Computed values

monoclinic Ca2WTeO8 in P2 by DD-RSH-CAM with spin-orbit coupling => calculated bandgap difference (lowest direct − fundamental, DD-RSH-CAM) 0.11 eV
hexagonal CaRe9Ru50 in P-62m by PBEsol => shear elastic modulus 202 GPa, modulus of elasticity 506 GPa
trigonal LiCuGa2O4 in P-3m1 by r²SCAN => K0 152 GPa
rhombohedral Cs4Au3 in R-3m by vdW-DF-cx (remark: the magnetic order is undecided) => magnetic moment 0.10 μ_B/atom
tetragonal Rb2NaLi4SbTe2 in I4/mmm by HSE06+D3 => V/N 24.7 Å^3/atom
tetragonal Si4TeBr6 in I-4 by r2SCAN+rVV10 => D_calc 2.87 g/cc, energy above the convex hull of competing phases 75 meV per atom, cohesive energy of the solid 3.32 eV per atom
cubic CuRh2Te4 in Fd-3m by r2SCAN+rVV10 => shear elastic modulus 25 GPa, modulus of elasticity 67 GPa
orthorhombic HgZn2BeO4 in Pmn2_1 by HSE06 => V/N 11.4 Å^3/atom
orthorhombic Ti2AlSi3 in Amm2, (001) face, slab: large by the study of adsorption in BEEF-vdW (on RPBE's structures) => BEEF-vdW ensemble uncertainty in the H adsorption energy 0.08 eV
tetragonal Pb2NiF6 in P4_2/ncm by r2SCAN+U => magnetic moment 0.00 μ_B/atom
orthorhombic Ir5PtBeZnAl4 in Imm2 by r²SCAN => K0 244 GPa
triclinic Sn(PO4)(OH)·H2O in P-1 by r²SCAN => energy above the convex hull of competing phases 24 meV per atom
rhombohedral CdGa2Se4 in R3 by r2SCAN+rVV10 => V/N 27.1 Å^3/atom [experiment: CdGa2Se4 (I-4): volume = 25.28 Å³/atom (diffraction)]
orthorhombic HfTi3N2 in Amm2 by r2SCAN+rVV10 => D_calc 7.47 g/cc, energy above the convex hull of competing phases 29 meV per atom, cohesive energy of the solid 6.63 eV per atom, D(EF) 0.45 per eV per atom
LaEuN3 in Cmcm by r²SCAN => energy gain of the FM state over the most stable alternative spin configuration 8 meV per magnetic atom
full-Heusler Co2FeSi by r²SCAN => D_calc 7.65 g/cc, energy above the convex hull of competing phases -44 meV per atom, cohesive energy of the solid 5.10 eV per atom, D(EF) 0.17 per eV per atom
tetragonal BeGa2Se4 in I-4 by r2SCAN+rVV10 => D_calc 4.99 g/cc, energy above the convex hull of competing phases -10 meV per atom, cohesive energy of the solid 3.73 eV per atom
Cu2SiTe3 in Cc, (010) surface by r²SCAN => IP 4.64 eV
rock-salt RbF in Fm-3m by DD-RSH-CAM with spin-orbit coupling => calculated energy gap 11.77 eV [experiment: band gap = 10.3 eV (rock salt, mostly low-temperature values)]
tetragonal Zn2TiO4 in I-42d by HSE06 => calculated energy gap 4.97 eV [experiment: Zn2TiO4 (cubic inverse spinel, Fd-3m): optical gap = 3.44 eV (direct Tauc plot, phase assigned within multiphase powder, diffuse reflectance Tauc plot)]
orthorhombic BaGdB3C3F in Cmce by r²SCAN => D_calc 5.73 g/cc, energy above the convex hull of competing phases 4 meV per atom, cohesive energy of the solid 6.46 eV per atom, D(EF) 0.11 per eV per atom
hexagonal NiSn in P6/mmm by r²SCAN => K0 125 GPa
WAl3 in C2/m, (10-1) surface by r²SCAN => work function Φ 4.28 eV
triclinic CsSnSe2S in P-1 by r2SCAN+rVV10 => shear elastic modulus 10 GPa, modulus of elasticity 26 GPa
trigonal Pt3AgSn4 in P-3m1, (10-12) face by r²SCAN => work function Φ 4.52 eV
Ru3Ge in P63/mmc, (21-30) surface by r²SCAN => work function Φ 4.43 eV
tetragonal NaLi3O2 in P4/nmm by r²SCAN => D_calc 2.35 g/cc, energy above the convex hull of competing phases 9 meV per atom, cohesive energy of the solid 3.73 eV per atom
SrLa2Sb5Se4S8 in P1, (100) surface by r²SCAN => r2SCAN E_ads(H2O, molecular) -0.89 eV
tetragonal W2C in P4/nmm by revTPSS => V/N 12.1 Å^3/atom
corundum-type In2O3 in R-3c by r2SCAN for the defects, against the other code's G0W0 band edges => Fermi-level limit for hole doping measured upward from the one-shot GW valence band top 1.27 eV, n-type doping limit below the G0W0 CBM -2.20 eV
tetragonal RbZnSb in P4/nmm by HSE06 => calculated energy gap 0.00 eV
Sc2O3 in C2/m, (100) surface by r2SCAN+rVV10 => surface formation energy 1.49 J m⁻²